Computed values

Formula	Symmetry	Case	Method	Remark	Result	lab value
MgHgTe2	I-42d	-	r2SCAN	-	cell volume per atom 34.7 A^3/atom	-
Zr4CuGe	I422	-	r2SCAN	-	K_0 117 GPa	-
CuInAl4S8	F-43m	-	HSE06	-	calculated smallest direct gap 1.86 eV	-
(001)-oriented CsNaTe surface	P4/nmm	-	r2SCAN+rVV10	-	IP 3.05 eV	-
ZrTe5	Cmcm	-	r2SCAN	-	a-axis plasma energy ħω_p 0.94 eV; b-axis plasma frequency 0.15 eV; ħω_p,c 0.87 eV; r2SCAN Drude plasma frequency averaged in the layer plane 0.901 eV	-
(20-1)-oriented YWN2 surface	P-1	-	r2SCAN	perhaps lowered by a distortion	surface energy 1.27 J/m^2	-
Sc4Se3S2	C2/m	-	r2SCAN	-	electrical resistivity of a square nanowire 8 nm wide at 300 K (r2SCAN) 71.1 μΩ cm	-
Ag2CdGeTe4	I-4	-	QSGW	-	lowest direct quasiparticle bandgap at the QSGW level 1.19 eV	-
CrNbO4	C2/m	-	r2SCAN	-	elastic shear modulus 73 GPa; Young modulus 193 GPa	CrNbO4 (alloy, P42/mnm): shear modulus 100 GPa, Young's modulus 253 GPa
RbZn4P3	P4/mmm	-	HSE06 with spin-orbit coupling, on the junction's k-mesh	-	calculated SOC-included band gap of the junction's host crystal 0.94 eV	-
RhPt3Bi8	P2/m	-	PBEsol	-	300 K nanowire resistivity for a square cross section 8 nm on a side 37.1 μΩ cm	-
Sc6GeSe5	C2/m	(10-1) surface	r2SCAN	-	electron work function 3.10 eV	-
Li2BiNi3O8	R-3	-	r2SCAN+U	-	thermal-conductivity-weighted median phonon mean free path Λ_50 at 300 K (Boltzmann transport, r2SCAN with Hubbard U) 49.9 nm; four-phonon contribution to the total scattering rate of heat-carrying phonons at 300 K (BTE, r2SCAN+U) 7.8 %	-
(20-1)-oriented TlSeS surface	C2	-	r2SCAN+rVV10	-	IP 5.14 eV	-
La2BiTe	I4_1/amd	-	Meep, on r2SCAN+rVV10	-	ER of the wire-grid polarizer (WGP) at 365 nm 21.6 dB; transmittance of the wire-grid polariser at a wavelength of 365 nm 68 %	-
Mg2ZnAs2	P3m1	temperature: 900, bands: hse06, carriers: holes, doping: 19	strained cells' stresses (r2SCAN+rVV10)	-	longitudinal elastic stiffness given to AMSET 108 GPa	-
(105)-oriented AgZnInTe3 surface	I-42d	-	r2SCAN+rVV10	perhaps lowered by a distortion	surface energy 0.43 J/m^2	-
Mg2Co3AlS8	R-3m	-	r2SCAN	-	cell volume per atom 17.1 A^3/atom	-
La4Cu3Sb8	I-42m	-	r2SCAN	-	lowest Drude plasma frequency in any crystal direction 1.45 eV; largest principal value of the plasma frequency tensor 5.38 eV; a-axis plasma energy ħω_p 5.38 eV; b-axis plasma frequency 5.38 eV; ħω_p,c 1.45 eV; RMS Fermi velocity v_F,rms 7.79 10⁵ m/s	-
Fe7Pt6	R-3m	(01-18) surface	r2SCAN	-	surface energy 2.01 J/m^2	-
(170)-oriented Cr2B3 surface	Cmcm	non-spin-polarized	LDA	-	electron work function 5.28 eV	-
AuScS2	R-3m	-	AMSET (on r2SCAN's bands)	-	electron mobility (μ_e) in the PD 49.6 cm²/(V s); hole drift mobility in the photodiode 116.2 cm²/(V s)	-
(110)-oriented Al2SnTe surface	I-42d	-	r2SCAN+rVV10	-	surface energy 0.68 J/m^2	-
wolframite InTaO4	P2/c	-	r2SCANh	-	high-frequency dielectric constant ε_∞ 4.29; wavenumber of the lowest optical phonon at the Γ point 110 cm⁻¹; highest phonon frequency at Γ with the non-analytical term correction 835 cm⁻¹	-
Ca2ZnP2	Cmc2_1	-	r2SCAN+rVV10	-	elastic shear modulus 39 GPa; Young modulus 96 GPa	-
B2 RuGa	-	-	a calculation of the electrons' pair interaction (RPA screening on LDA's bands, with Morel-Anderson retardation)	-	μ* (ħω_ph = 25 meV) 0.16	-
YCu2ScTe4	P2/m	-	r2SCAN+rVV10	-	highest principal lattice thermal conductivity (LTC) at 300 K from an r2SCAN phonon BTE calculation 2.41 W m-1 K-1	-
chalcopyrite CuAlTe2	-	temperature: 300	r2SCAN	-	highest principal lattice thermal conductivity (LTC) at 300 K from an r2SCAN phonon BTE calculation 9.90 W m-1 K-1; direction-averaged phonon thermal conductivity of the isotopically pure crystal at 300 K from the Boltzmann transport equation with r2SCAN 10.08 W m-1 K-1; four-phonon contribution to the total scattering rate of heat-carrying phonons at 300 K (BTE, r2SCAN) 16.0 %; phonon mean-free-path at a normalised accumulated thermal conductivity of 0.5 at 300 K (Peierls–Boltzmann equation, r²SCAN) 150.7 nm; κ_ph,a (300 K, r2SCAN BTE) 9.90 W m-1 K-1; phonon thermal conductivity along b at 300 K from r²SCAN Boltzmann transport calculations 9.90 W m-1 K-1	thermal conductivity 3.2 W/(m K) (chalcopyrite)
(101)-oriented Rb4HfS4 surface	I-42m	-	r2SCAN+rVV10	may be polar	surface energy 0.30 J/m^2	-
Na2SO3	P-3	-	r2SCAN+U+rVV10	-	cell volume per atom 12.7 A^3/atom	volume 13.10 Å³/atom (diffraction)
L10 MnGa	-	-	r2SCAN+DMFT at 600 K with a fixed double counting, paramagnetic, with an assumed rate for phonons	-	DMFT resistivity in the paramagnetic state at 600 K 179 μΩ cm; thermopower S (DMFT, PM phase, 600 K) 1 μV K⁻¹	-
Mg(SH)Cl	P6_3mc	-	at 0 K, r2SCAN+rVV10	-	maximum r_ij^S 2.24 pm/V; largest n³r at constant strain 11.5 pm/V; n³r^S/ε in the optimum orientation (ε ∥ applied field) 2.82 pm/V	-